r2SCAN+D4 gives GeBi2Po2Te2 [R-3m] a total magnetic moment per atom of 0.00 μB per atom.
r2SCAN meta-GGA predicts that Li2Fe2Os2O9 [P-3c1] has a total magnetic moment per atom of 0.00 μB per atom.
r2SCAN+rVV10 gives zinc tin antimonide (ZnSnSb2) [F-43m] a total magnetic moment per atom of 0.00 μB per atom.
r2SCAN meta-GGA gives MnGe2 [Pmmm] a total magnetic moment per atom of 0.00 μB per atom.
r2SCAN meta-GGA predicts that Pd7B3 [P63mc] has a total magnetic moment per atom of 0.00 μB per atom.
HSE06 hybrid DFT gives In2WO3 [P-1] a total magnetic moment per atom of 0.00 μB per atom.
r2SCAN meta-GGA predicts that Nb2Mn3Fe [P63/mmc] has a total magnetic moment per atom of 0.00 μB per atom.
r2SCAN meta-GGA predicts that CaYCuO3 [P21/c] has a total magnetic moment per atom of 0.00 μB per atom.
r2SCAN+U predicts that Ca3Co2O5 [Pmn21] has a total magnetic moment per atom of 0.00 μB per atom.
r2SCAN meta-GGA gives ZrFe2Cu [Cmcm] a total magnetic moment per atom of 1.06 μB per atom.
r2SCAN meta-GGA predicts that Ca2MoO4 [Pbam] has a total magnetic moment per atom of 0.29 μB per atom.
r2SCAN meta-GGA gives ScHf7NiPd9Sn8 [R3m] a total magnetic moment per atom of 0.03 μB per atom.
r2SCAN meta-GGA predicts that TiRu3O8 [Immm] (remark: the magnetic order is undecided) has a total magnetic moment per atom of 0.00 μB per atom.
r2SCAN+rVV10 predicts that Zn2AlO2(AsO4) [P2/c] has a total magnetic moment per atom of 0.00 μB per atom.
HSE06 hybrid DFT gives vanadium monoxide (VO) [P63/mmc] a total magnetic moment per atom of 0.00 μB per atom.
r2SCAN+U gives SrFe2O3(O2) [Amm2] a total magnetic moment per atom of 0.00 μB per atom.
r2SCAN meta-GGA predicts that BaLaO2 [R-3m] (remark: the magnetic order is undecided) has a total magnetic moment per atom of 0.01 μB per atom.
As measured, LiFePO4 (Pnma) has a saturation moment per atom of 0.6286 μB (orthorhombic olivine, single crystal, in a saturating field, 5 K, pulsed-field magnetization). r2SCAN+U gives olivine lithium iron phosphate a total magnetic moment per atom of 0.00 μB per atom.
r2SCAN+rVV10 gives MgBeSe2 [P2/m] a total magnetic moment per atom of 0.00 μB per atom.
r2SCAN+U predicts that NaCaCoF6 [P321] (remark: the magnetic order is undecided) has a total magnetic moment per atom of 0.15 μB per atom.
r2SCANh predicts that β-indium sulfide has a total magnetic moment per atom of 0.00 μB per atom.
r2SCAN meta-GGA gives GeSe2S [Cc] a total magnetic moment per atom of 0.00 μB per atom.
r2SCAN meta-GGA gives Ni2Pd2PtAg [P4/mmm] (remark: the magnetic order is undecided) a total magnetic moment per atom of 0.46 μB per atom.
r2SCAN+rVV10 gives thallium gallium diselenide (TlGaSe2) [I-4m2] a total magnetic moment per atom of 0.00 μB per atom.